Simulation summary

[r²SCAN+rVV10] Pb4AsI5 in No. 12: computed E_g = 1.1 eV
[HSE06] RhRu in No. 221: computed E_g = 0.0 eV
[HSE06] CdO in F-43m: computed E_g = 0.8 eV [measured: CdO (Fm-3m): optical gap = 2.5 eV (direct)]
[TASK] SnSi3 in P3m1, +0.75% biaxial strain in the (0001) plane: computed E_g = 0.5 eV
[GW (G₀W₀@HSE06)] lithium hexafluorotitanate (Li2TiF6) in No. 162, in the unit cell of Li2HfF6: computed E_g = 9.5 eV
[HSE12] ZnMoN2 in No. 194: computed E_g = 1.2 eV
[rev-vdW-DF2] AsOF in P21: computed E_g = 3.6 eV
[PBEsol0] calcium metastannate (CaSnO3) in No. 161: computed E_g = 4.9 eV [measured: CaSnO3 (Pnma): optical gap = 4.44 eV (at an unstated temperature)]
[HSE12s] Sc2PtPd in No. 123: computed E_g = 0.0 eV
[HISS] AgZnInSe3 in P1: computed E_g = 1.4 eV
[HSEsol] AuCaBi in F-43m: computed E_g = 0.0 eV
[r2SCAN] SnHfS2Se2 in C2, on the lattice of SnPtS2Se2: computed E_g = 0.0 eV
[HSE06] Pb3CdTe4 in Pmmm, -2% biaxial strain in the (001) plane: computed E_g = 0.0 eV
[HSE06] InSeF in No. 186: computed E_g = 1.0 eV
[B3PW91] In3Ga2P2Sb3 in No. 160 (remark: doubtful: the run may have ended in a false, metastable or unconverged electronic or spin state): computed E_g = 0.4 eV
[PBEsol] SrCo2P2 in No. 154 (remark: doubtful: the gap is so narrow that the bands may be crossed or inverted): computed E_g = 0.1 eV